Calculated properties

FeNi6 (space group I4/mmm), (100) surface, 6.1 Å film
functional: DFT (r2SCAN)
computed band gap: 0.0 eV

SbGaS<sub>2</sub>Te (space group Cc), (010) surface plane, thickness t = 9.3 Å
functional: DFT-PBEsol
ionization energy: 5.5 eV

Cs<sub>2</sub>NaVI<sub>6</sub> (space group P-3m1), neutral I vacancy, 30-site supercell
functional: DFT (r2SCAN)
spin polarisation near the Fermi level: 99.69 %
net spin moment of the cell: 7 μB
largest spin moment on one atom: 2.398 μB

scheelite-type scandium vanadate (space group I4<sub>1</sub>/a), (001) surface plane, thickness t = 13.2 Å
functional: r²SCAN+D3(BJ)-ATM
computed band gap: 2.8 eV
experiment: bulk ScVO4 (I41/amd): optical gap 3.49 eV (77 K, lowest band of the luminescence excitation spectrum)

La<sub>2</sub>Pd<sub>2</sub>In (space group P4/mbm), (100) surface plane, thickness t = 7.8 Å
functional: hybrid DFT (HSE06)
remark: doubtful: it includes the strain energy of another functional's geometry
surface energy: 1.2 J/m2

YNi<sub>4</sub>As<sub>2</sub> (space group P4<sub>2</sub>/mnm), (001) surface plane, thickness t = 5.6 Å
functional: DFT (r2SCAN)
density of states within about 0.2 eV of the Fermi level: 0.895 states/eV per atom

TiRuFeGe (space group F-43m), neutral Ti vacancy, 32-site supercell
functional: DFT-PBEsol
net spin moment of the cell: 1.9 μB
largest spin moment on one atom: 0.568 μB

CrSi2 (space group Fddd)
functional: DFT (r2SCAN)
volume: 12 Å³/atom
experiment: CrSi2 (P6422): volume 12.02 Å³/atom (diffraction)

dibarium silicide (space group P31m)
functional: hybrid DFT (HSE06)
computed gap between filled and empty levels: 0.054 eV

ZrAgAl (space group P-62m), (10-10) surface plane, thickness t = 5.9 Å
functional: DFT-PBEsol
density of states within about 0.2 eV of the Fermi level: 1.230 states/eV per atom

Fe<sub>7</sub>Pt<sub>6</sub> (space group R-3m), (10-11) surface plane, thickness t = 8.1 Å
functional: DFT-PBEsol
net moment: 1.7 μB/atom

Zr<sub>4</sub>PN<sub>2</sub> (space group Cmcm), neutral P vacancy, 28-site supercell
functional: r²SCAN+rVV10
density of states within about 0.4 eV of the Fermi level: 0.451 states/eV per atom

FeSi-type RuGe
functional: DFT (r2SCAN)
energy of formation: -0.3 eV/atom

GaAl<sub>2</sub>AsSb<sub>2</sub> (space group Cm), (010) surface plane, thickness t = 4.2 Å
functional: HSEsol
ionization energy: 5.6 eV

Al2SiO5 (space group Cmcm)
functional: mBJ
mean electron mass: 0.45 m_e

AuTlSb (space group Pna2<sub>1</sub>), neutral Tl-on-Sb antisite defect (site 2 of 2), 24-site supercell
functional: DFT (r2SCAN)
density of states within about 0.4 eV of the Fermi level: 0.329 states/eV per atom

IrRh (space group P4/mmm)
functional: DFT (r2SCAN)
lattice constant a: 2.704 Å
lattice constant c: 3.835 Å

CaZnSbH (space group R3m)
functional: hybrid DFT (HSE06)
volume: 22 Å³/atom

Au<sub>5</sub>CuBi<sub>4</sub> (space group I4), (110) surface plane, thickness t = 6.1 Å
functional: hybrid DFT (HSE06)
remark: doubtful
density of states within about 0.2 eV of the Fermi level: 0.338 states/eV per atom

MgAg<sub>2</sub>SiTe<sub>4</sub> (space group I-42m), (100) surface plane, thickness t = 15.7 Å
functional: DFT-PBEsol
computed band gap: 0.6 eV

Zr4CrZn3 (space group P4/mmm), (110) surface, 4.6 Å film
functional: DFT-PBEsol
mean distance to the nearest neighbour: 2.680 Å
distance between the film's outermost nuclei: 3.067 Å
shortest distance between two atoms: 2.518 Å

ordered Mg<sub>0.5</sub>Zn<sub>0.5</sub>Au (space group Immm)
functional: OFR2
computed band gap: 0.0 eV

4Hc-tantalum diselenide, I incorporated on the Se sublattice (site 2 of 4), 1 out of 24
functional: r²SCAN+rVV10+SOC
remark: doubtful: it includes the strain energy of another functional's geometry
substitution energy: 0.2 eV

post-perovskite MgGeO3 (space group Cmcm)
functional: hybrid DFT (HSE06)
density: 5.315 g/cm³
mean distance to the nearest neighbour: 1.925 Å
lattice constant a: 2.805 Å
lattice constant b: 9.334 Å
lattice constant c: 6.919 Å
mean distance from Ge to its 6 nearest neighbours: 1.900 Å
experiment: MgGeO3 (ilmenite, R-3): density 4.97 g/cm³